Computed values

crystal; space group; system; theory; result; expt.
YTlSe₂; #194; -; r²SCAN; electron band mass 0.41 m₀; -
BAl3Sb4; R3m; -; HSE06; cell volume per atom 26.5 Å3/atom; -
BeHg₃S₄; #215; -; r²SCAN; "directionally averaged hole effective mass (harmonic mean) 0.885 m₀; maximum phonon frequency at Γ (simulation cell) 464.4 cm⁻¹"; -
wurtzite ZnTe; P63mc; +3% biaxial strain in the (11-20) plane; r²SCAN; lowest q = 0 optical phonon frequency ν_opt (minus sign if imaginary) 45.01 cm⁻¹; -
Cd₂As₂O₇; #15; -; PBEsol; "average ε∞ 3.854; polarization-averaged long-wavelength refractive index 1.963"; -
CaGaN; #123; -; r2SCAN-L; formation energy from the elements -0.56 eV atom⁻¹; -
Li₂SrOsO₆; #225; -; DD-RSH-CAM; calculated minimum direct band gap 2.513 eV; -
ZnBr₂; #137; -; r2SCAN+D3(BJ); cell volume per atom 28.3 Å3/atom; ZnBr2 (I41/acd): volume = 29.42 Å³/atom (diffraction)
W₂GaC; #194; at 6 GPa; PBEsol; cell volume per atom 12.7 Å3/atom; -
ordered Cd₀.₅Zn₀.₅Al₀.₅In₁.₅O₄; #160; -; r2SCAN+rVV10; formation energy from the elements -1.94 eV atom⁻¹; -
Cr₂GaB; #194; -; PBEsol; lowest q = 0 optical phonon frequency ν_opt (minus sign if imaginary) 106.3 cm⁻¹; -
PtRh₅; #189; -; PBEsol; "ρλ perpendicular to the c-axis 4.733 10⁻¹⁶ Ω m²; bulk resistivity × MFP, c direction 2.766 10⁻¹⁶ Ω m²; ν_VRH 0.332; vL (polycrystal) 5.560 km/s; aggregate shear-wave velocity VS 2.787 km/s; Debye temperature from elastic constants 387.9 K"; -